Calculated properties

| Formula | Space group | Case | Method | Volume [Å³ per atom] | measured |
|---|---|---|---|---|---|
| Sr2MnVO6 | Fm-3m, #225 | - | r²SCAN+U | 11.6 | - |
| Mg2MoO5 | I41/amd | no spin | r²SCAN+U | 13.2 | - |
| KInSe2 | I-42d, #122 | - | HSEsol | 31.9 | KInSe2 (C2/c): volume = 31.17 Å³/atom (diffraction) |
| Ba3Cu2Ge7S18 | P1, #1 | - | HSEsol | 22.5 | - |
| CaRhP | P63/mmc, #194 | - | r²SCAN+rVV10 | 19.3 | - |
| MnMoO4 | P63mc | - | r²SCAN+U | 27.5 | MnMoO4 (C2/m): volume = 14.23 Å³/atom (diffraction) |
| BaBiO2I | C2/m, #12 | - | r²SCAN+rVV10 | 24.6 | BaBiO2I (Cmcm): volume = 24.69 Å³/atom (diffraction) |
| La8Ge3I8 | P-3m1, #164 | - | r²SCAN | 40.4 | - |
| Sn2TaO2F5 | P-1, #2 | without spin polarization | r²SCAN+rVV10 | 16.6 | - |
| RhSn4 | I41/amd | - | GGA-PBE | 25.3 | - |
| Pb2NiMnO6 | R3, #146 | - | r²SCAN+U | 11.9 | - |
| Ni3Ga | Pm-3m, #221 | - | r²SCAN | 11.1 | - |
| NaScSi2O6 pyroxene | - | - | r²SCAN | 11.4 | volume = 11.38 Å³/atom (298 K, diffraction) |
| La5Lu3Hf8O28 | R32, #155 | - | r²SCANh | 13.7 | - |
| SrMnTc2O6 | Pc, #7 | - | r²SCAN+U | 11.7 | - |
| BaPbCu4O6 | C2221, #20 | - | r²SCAN | 13.8 | - |